In3Al2N3As2 (space group Cm) by DFT-HSE06 -> calculated band gap 0.00 eV
α-PbO2-type SnO2 (space group Pbcn), +1.2% uniaxial strain along [001] by DFT-HSE06 -> calculated direct gap Eg,dir 3.132 eV, median ħω of optical transitions 11.05 eV, energy relative to the unstrained structure 1.211 meV/atom, uniaxial tensile stress (negative in compression) 2.929 GPa [measured: SnO2 (Pbcn): band gap 3.74 eV (film, optical transmission)]
C14H10 (space group P21), at 1 GPa by r²SCAN+D3(BJ) (remark: without LO-TO splitting) -> highest phonon wavenumber at q = 0 (without LO–TO splitting) 3226 cm-1 [measured: C14H10 (P21) at ambient pressure: highest zone-centre phonon 3088 cm⁻¹ (295 K, Raman scattering)]
FeCo3Ni4 (space group Immm), +1.6% biaxial strain in the (100) plane by DFT-PBEsol -> cell volume per atom 10.6 Å3/atom
BeMg2SeTe2 (space group Imm2), -1.2% biaxial strain in the (010) plane by DFT-HSE06 -> cell volume per atom 26.7 Å3/atom
CoPt6Sn (space group P4/mmm) by DFT-PBEsol -> magnetization M 0.44 Bohr magnetons per atom
C24H18NPS (space group P-1), at 1 GPa by rVV10 -> calculated band gap 2.59 eV
TaCo4Cu (space group F-43m) by DFT-PBEsol -> bulk elastic modulus 243 GPa
AgZnAlSe3 (space group Cc) by DFT-r2SCAN -> electron effective mass m* 0.15 mₑ
BiN2F5 (space group Immm) by DFT (LDA) -> calculated band gap 2.42 eV
karrooite (magnesium dititanate) by SevenNet-0 (machine-learned potential) -> cell volume per atom 11.7 Å3/atom [measured: volume 11.37 Å³/atom (diffraction)]
CaCoGe (space group P4/nmm), at 6 GPa by DFT-r2SCAN -> single-crystal elastic constant C33 133.5 GPa, single-crystal elastic constant C44 43.68 GPa, polycrystalline Poisson's ratio ν (Hill average) 0.270, vL (polycrystal) 5.650 km s⁻¹, S-wave velocity of the polycrystalline material 3.172 km s⁻¹, elastic Debye temperature θD 406.3 K